Computed values

formula  symmetry  system  measured  functional  remark  result
Cd₆S₂Te₃Se  Cm  -  -  DFT-r2SCAN  -  conduction-band effective mass 0.10 m_0
ordered Cs₀.₅Na₀.₅MgAs₀.₇₅P₀.₂₅  I4mm  -  -  SCAN+rVV10  -  volume 28 Å³ per atom
ordered Sn₀.₁₂₅Si₀.₈₇₅  Amm2  ε_[001] = +1.5%, uniaxial  -  DFT-PBEsol  without LO-TO splitting  ω_max(Γ) 482 cm^-1
Al₆ZrY₂  P6/mmm  -  -  PET-OMat-S (machine-learned potential)  -  compression modulus 82 GPa
V₂MgO₆  C2/m  ε_[100] = -1.2%, uniaxial  -  DFT-PBEsol  doubtful: a label or description may not fit the structure that was computed  ΔE vs. the undeformed cell 0.175 meV atom⁻¹; tension-positive uniaxial stress -0.293 GPa
HgZn3Se2Te2  R3m  -  -  DFT-HSE06  -  conduction-band effective mass 0.09 m_0
HgSbP  P3m1  -  -  rVV10  -  lowest zone-centre optic mode frequency (negative when imaginary) 19.87 cm^-1
Rh₄TiMg₃  P4/mmm  -  -  DFT-r2SCAN  -  formation energy per atom -0.7 eV per atom
AlYLaZn  F4̄3m  -  -  MACE-MPA-0 (machine-learned potential)  -  volume 25 Å³ per atom
CuSr  R3̄m  -  -  rev-vdW-DF2  doubtful  average Fermi velocity 4.305 10⁵ m/s
PdTa  P4/nmm  ε_[100] = +0.8%, uniaxial  -  DFT-r2SCAN  without LO-TO splitting  ω_max(Γ) 196 cm^-1
Bi₃Al₂Ga₃Sb₂  C2  biaxially strained by +2.4% in the (001) plane  -  DFT-PBEsol  without LO-TO splitting  ω_max(Γ) 281 cm^-1
MnNa₃H₆  R3̄  -  -  DFT-HSE06  -  volume 11 Å³ per atom
ordered HgBr₁.₅I₀.₅  Cm  -  -  DFT (LDA)  -  conduction-band effective mass 0.27 m_0
Pb₃O₄  Pbam  biaxially strained by +1.5% in the (100) plane  unstrained Pb3O4 (P42/mbc): volume = 18.20 Å³/atom (293 K, diffraction)  PET-OMat-S (machine-learned potential)  -  volume 18 Å³ per atom
GaCd₂AgSe₄  I4̄2m  -  GaCd2AgSe4 (Pmn21): band gap = 1.7 eV (293 K, optical absorption edge)  GW (G₀W₀@HSE06)  -  calculated minimum direct band gap 1.682 eV
Al  -  -  band gap = 0 eV (a metal, no gap)  PBEsol+D3  -  calculated E_gap 0.0 eV
TiIr5P  P4/mmm  on the lattice of TiPt5P  -  PET-OMat-S (machine-learned potential)  without LO-TO splitting  ω_max(Γ) 295 cm^-1
WNbC  P4/nmm  -  -  mBEEF  -  electronic density of states near the Fermi level (within about 0.2 eV) 0.477 states/eV per atom
stannite SnAg₂ZnTe₄  -  -  -  MACE-MPA-0 (machine-learned potential)  without LO-TO splitting  ω_max(Γ) 163 cm^-1
Hg₄CdMgTe₆  P3m1  -  -  DFT-PBEsol  -  elastic modulus C44 11.28 GPa; polycrystalline Poisson's ratio ν (Hill average) 0.354; longitudinal sound speed in the polycrystalline material 2.907 km/s; speed of sound (shear waves, polycrystal) 1.383 km/s; elastic Debye temperature θD 142.6 K
NbScCa₂O₆  Fm3̄m  -  -  DFT-HSE06  -  calculated E_gap 4.3 eV
TiW₄NbC₆  P6̄m2  -  -  AM05  -  volume 10 Å³ per atom
TaVSi  Imma  -  -  LAK  -  electronic density of states near the Fermi level (within about 0.2 eV) 0.604 states/eV per atom